Calculated properties

## Heusler-type Mn₃Si
SCAN results
formation enthalpy: -0.21 eV/atom
experiment: formation enthalpy -110.5 kJ/mol (cubic, 298 K)

## Sr₂YbNbO₆ (space group P2₁/c, no. 14)
PBE0 results
formation enthalpy: -3.16 eV/atom

## AlCl₃ (space group C2/m, no. 12)
r2SCAN results
formation enthalpy: -1.78 eV/atom
experiment: formation enthalpy -704.2 kJ/mol, or -1.825 eV/atom (298.15 K)

## Re₃B (space group Cmcm, no. 63)
PBEsol results
formation enthalpy: -0.23 eV/atom

## CaCu5-type LaNi₅ (space group P6/mmm, no. 191)
vdW-DF3-opt2 results
formation enthalpy: -0.30 eV/atom
experiment: formation enthalpy -158.9 kJ/mol (CaCu5 type)

## YbAgGe (space group P6̄2m, no. 189)
r2SCAN+D4 results
formation enthalpy: -0.57 eV/atom

## Heusler Ni₂VSn (space group Fm3̄m, no. 225)
PBE results
formation enthalpy: -0.11 eV/atom

## 2-MnP4 (space group P-1)
r2SCANh results
formation enthalpy: -0.23 eV/atom

## AuCu3-type YPd₃
PET-MAD (a learned potential that was trained on r2SCAN), at its own relaxed structure and not DFT's results
formation enthalpy: -0.92 eV/atom
experiment: formation enthalpy -316 kJ/mol, or -0.8188 eV/atom (direct synthesis calorimetry)

## CdCl₂ (space group R3̄m, no. 166)
HSE06+D3 results
formation enthalpy: -1.30 eV/atom
experiment: formation enthalpy -389 kJ/mol (C19, 298 K)

## rock-salt LaN (space group Fm3̄m, no. 225)
LAK results
formation enthalpy: -1.42 eV/atom
experiment: formation enthalpy -72 kcal/mol (298 K)

## marcasite-type FeSe2 (space group Pnnm)
PBE+D3 results
formation enthalpy: -0.45 eV/atom
experiment: formation enthalpy -109 kJ/mol (give or take 0.052, at 298 K)

## beta-K₃AlF₆
PBEsol results
formation enthalpy: -3.18 eV/atom
experiment: K3AlF6 (I41/a): formation enthalpy -795 kcal/mol (298 K)

## CsMnBr₃ (space group P6₃/mmc, no. 194)
HSEsol results
formation enthalpy: -1.63 eV/atom

## CrB-type YSi (space group Cmcm)
optB86b-vdW results
formation enthalpy: -0.90 eV/atom
experiment: formation enthalpy -135 kJ/mol (298 K)

## MnP-type RhGe
r2SCAN+D4 results
formation enthalpy: -0.57 eV/atom
experiment: formation enthalpy -113.8 kJ/mol (direct synthesis calorimetry)